DFT results

[PET-OMAD-S (machine-learned potential)] CaAuCuGe2 (I-4m2): volume = 18.5 Å³ per atom
[r2SCAN+rVV10] cubic GeTe (Fm3̄m): volume = 26.3 Å³ per atom; vs lab value: volume = 27.27 Å³/atom (diffraction)
[MACE-MPA-0 (machine-learned potential)] ZnGeTe (P3m1): volume = 23.7 Å³ per atom
[SevenNet-l3i5 (machine-learned potential)] YScNb₂O₈ (I4̄): volume = 12.1 Å³ per atom